Crystal  Symmetry  Case  Functional  Remark  Result  expt.
lithium orthoantimonate (Li3SbO4)  P2/c, #13  -  DFT-LDA  -  cell volume per atom 9.3 Å^3/atom  volume = 9.49 Å³/atom (293 K, diffraction)
VMo3Ga2C2 (11-20) surface  P3m1, #156  film 7.5 angstroms in thickness  PET-MAD-S 1.6 (machine-learned potential)  -  surface energy σ 2.47 J/m^2  -
ScNbGe  I4/mmm, #139  neutral Ge-on-Sc antisite defect, 30-site supercell  DFT (r2SCAN)  -  D(E) averaged from about 0.4 eV below to about 0.4 eV above E_F 0.696 states/eV per atom  -
Al6NP4As  Pm, #6  neutral P vacancy (site 1 of 4), vs. pure elements, 24 atoms/cell  PET-OMAD-S+D3(BJ) (machine-learned potential)  -  ΔE_f 3.12 eV  -
AgZn2Ga  R3m, #160  In replacing Zn (site 1 of 2), In doping level: 12.5%  DFT (PBEsol)  -  D(E) averaged from about 0.4 eV below to about 0.4 eV above E_F 0.311 states/eV per atom  -
TaNbC2  I41/amd  (001) surface, 8.9 Å film  vdW-DF  -  D(E) averaged from about 0.2 eV below to about 0.2 eV above E_F 0.364 states/eV per atom  -
Ta2CrS5Se  Cm, #8  -  r²SCAN+D3(BJ)  -  D(E) averaged from about 0.4 eV below to about 0.4 eV above E_F 0.294 states/eV per atom; spin polarisation of the electronic states near the Fermi level -96.51 %; largest local magnetic moment (spin contribution) 2.259 μ_B  -
calcium ruthenium trioxide (CaRuO3)  Cmcm, #63  -  DFT (r2SCAN)  -  refractive index at a wavelength of 193 nm 1.964; extinction coefficient at 193 nm 1.417  -
Ga5N3Se3  Pmm2, #25  -  MS2  doubtful: it includes the strain energy of another functional's geometry  formation energy per atom -0.33 eV per atom  -
Bi5Se8  F-43m, #216  -  DFT (PBEsol)  -  Hill-averaged Poisson ratio 0.427; longitudinal sound velocity v_l (polycrystalline) 2.317 km/s; polycrystalline transverse sound velocity 0.826 km/s; Θ_D (elastic) 87.29 K  -
Ni2Ge3O8 (100) surface  C2/m, #12  film 14.1 angstroms in thickness  r²SCAN+rVV10  doubtful: it includes the strain energy of another functional's geometry  surface energy σ 0.83 J/m^2  -
NbMoCN  P-6m2, #187  Sb replacing Mo, 1 in every 8 substituted  PET-OMat-S (machine-learned potential)  -  substitution energy 4.94 eV  -